With r2SCAN+U, we obtain for LiFeSe<sub>4</sub>O<sub>10</sub> [Pnc2, #30] a heat of formation of -1.2 eV atom⁻¹. Calculations on MgFe<sub>2</sub>F<sub>6</sub> [C2/m, #12] with PBE yield a heat of formation of -2.4 eV atom⁻¹. Calculations on Pd<sub>4</sub>SbTe<sub>7</sub> [R3, #146] with vdW-DF-cx yield a heat of formation of -0.3 eV atom⁻¹. Calculations on A15 Nb<sub>3</sub>Pb with PBE yield a heat of formation of 0.1 eV atom⁻¹. When it is measured, the formation enthalpy is -41.6 kJ/mol (high-temperature direct synthesis calorimetry). With r2SCAN, we obtain for CaAu<sub>2</sub>Ga<sub>2</sub> [I4/mmm, #139] a heat of formation of -0.6 eV atom⁻¹. Calculations on U<sub>2</sub>OsIr<sub>5</sub> [P4/mmm, #123] with r2SCAN yield a heat of formation of -0.6 eV atom⁻¹. Calculations on Cu2AlTe2I [I-4m2] with r2SCANh yield a heat of formation of -0.4 eV atom⁻¹. With r2SCAN, we obtain for ferric arsenate (FeAsO<sub>4</sub>) [I4<sub>1</sub>md, #109] a heat of formation of -1.4 eV atom⁻¹. Experimentally, FeAsO4 (P21/c) has a formation enthalpy of -899 kJ/mol (298.15 K, calorimetry). With r2SCAN, we obtain for Ta<sub>3</sub>Co<sub>5</sub>B<sub>2</sub> [P4/mbm, #127] a heat of formation of -0.4 eV atom⁻¹. With r2SCAN, we obtain for Mn2Ni2Sb [P3m1] a heat of formation of -0.2 eV atom⁻¹. With r2SCAN+rVV10, we obtain for PbCuF<sub>4</sub> [C2/c, #15] a heat of formation of -2.2 eV atom⁻¹. With r2SCAN, we obtain for CaMgPd [Pnma, #62] a heat of formation of -0.6 eV atom⁻¹. Calculations on actinium bromide (AcBr<sub>3</sub>) [P6<sub>3</sub>/mmc, #194] with r2SCAN+D4 yield a heat of formation of -2.2 eV atom⁻¹. With r2SCAN, we obtain for Hf<sub>2</sub>Ti<sub>2</sub>Ag<sub>3</sub> [I4/mmm, #139] (no spin) a heat of formation of -0.1 eV atom⁻¹. With r2SCAN+rVV10, we obtain for VCl2 [Pmmn] a heat of formation of -1.7 eV atom⁻¹. As measured, VCl2 (CdI2 type, P-3m1) has a formation enthalpy of -110 kcal/mol, or -1.59 eV/atom (298 K). With r2SCAN+rVV10, we obtain for Nb<sub>6</sub>O<sub>12</sub>I<sub>7</sub> [C2/m, #12] a heat of formation of -2.1 eV atom⁻¹.